Computed values

Crystal; Space group; System; experimental value; Method; Result
CdSi2; R-3m, #166; -; -; r²SCAN; density of electronic states g(E) within roughly 0.2 eV on either side of the Fermi level 0.301 states/eV per atom
ZnGeVO4; Pnma, #62; -; -; PBE+U; net magnetic moment μ 0.0 μ_B/atom
W3MoS8; P-6m2, #187; -4.5% equibiaxial strain in (0001), other strain components zero; -; PBE+D3(BJ); "average nearest-neighbour interatomic distance 2.378 Å; shortest W–neighbor distance in the first coordination shell 2.381 Å; maximum first-shell W–neighbour separation r_max 2.381 Å"
sinoite (Si2N2O); -; (001) biaxial strain, ε = -1%; unstrained Si2N2O (Cmc21): volume = 11.82 Å³/atom (diffraction); GGA-PBEsol; volume 12 Å3/atom
RhAl3Cu2; P4mm, #99; at a pressure of 1.5 GPa; -; GGA-PBE; "a-axis length 2.831 Å; lattice constant c 10.63 Å; density 6.061 g/cm3; average nearest-neighbour interatomic distance 2.575 Å; mean bond length between the Rh site and its 12 nearest neighbours 2.658 Å"
Ta2O5; Pmm2, #25; -; Ta2O5 (phase not stated): band gap = 4.0 eV; HSE06@PBE; computed band-gap energy 3.9 eV
ZnHgI4; P-4m2; -; -; PET-OMat-S+D3(BJ) (machine-learned potential); E_form -0.7 eV/atom
Mg3Cu2O4Cl2; I4/mmm, #139; -; -; rev-vdW-DF2; density of electronic states g(E) within roughly 0.4 eV on either side of the Fermi level 0.150 states/eV per atom
TiMoN; I41md, #109; -2.4% uniaxial deformation along [100]; -; GGA-PBEsol; volume 12 Å3/atom
Si2P2O; Cmc21; -; -; HSE06@PBE; computed band-gap energy 2.0 eV
WMo3N4; P-3m1, #164; -2% uniaxial deformation along [1-100]; -; LDA; "density of electronic states g(E) within roughly 0.2 eV on either side of the Fermi level 0.438 states/eV per atom; strain energy 6.686 meV per atom; uniaxial stress (tension positive) -10.90 GPa"
ZrTiGe2; P2/m, #10; -; -; GGA-PBEsol; "density of electronic states g(E) within roughly 0.2 eV on either side of the Fermi level 0.517 states/eV per atom; Fermi velocity averaged over the Fermi surface 3.506 10⁵ m/s; ħω_p (directional average) 3.933 eV; bulk resistivity × MFP, directional mean 15.75 10⁻¹⁶ Ω m²"